crystal, space group, system, method, remark, enthalpy of formation [eV atom⁻¹], experimental value
HfZrN2, C2/m, -, LAK, doubtful: it includes the strain energy of another functional's geometry, -1.82, -
PtPd3Ge2Si2, Pm, -, SCAN, doubtful: it includes the strain energy of another functional's geometry, -0.60, -
B3PAsSb, P3m1, -, PET-MAD-S 1.6 (machine-learned potential), -, 0.01, -
Ru2N, R-3m, -, WC, doubtful: it includes the strain energy of another functional's geometry, 0.31, -
Sn4Ge3C, P-43m, -, r²SCAN, doubtful: it includes the strain energy of another functional's geometry, 0.36, -
Cd3ZnTeS3, R3m, -, GGA-PBEsol, -, -0.55, -
MnPSe3 (manganese selenophosphate), R-3, "ultrathin sheet, 1 ML", rev-vdW-DF2, not the ground state, -0.14, -
BaAg2TiS4, I222, -, PET-OMat-S (machine-learned potential), -, -1.08, -
MnCo6Pt, P4/mmm, -, GGA-PBE, doubtful: it includes the strain energy of another functional's geometry, 0.09, -
NiPt, P-6m2, -, vdW-DF-cx, doubtful: it includes the strain energy of another functional's geometry, 0.01, "NiPt (P4/mmm): formation enthalpy -19 kJ/mol (298 K, calorimetry)"
InGa3AlP2As3, Cm, -, r²SCAN+D3(BJ), doubtful: it includes the strain energy of another functional's geometry, -0.47, -
In3Ga3PAs5, Pmm2, -, PET-OMat-S (machine-learned potential), -, -0.27, -
In2GaAs3, I-4m2, -, PET-MAD-S 1.6 (machine-learned potential), -, -0.38, -
VOCl, Pmmn, -, r²SCAN, doubtful: it includes the strain energy of another functional's geometry, -2.21, formation enthalpy -607 kJ/mol (298.15 K)
In3Ga2P3SbAs, Pm, -, PET-MAD-S 1.6 (machine-learned potential), -, -0.33, -
VMnO3, R32, -, GGA-PBEsol, -, -2.02, -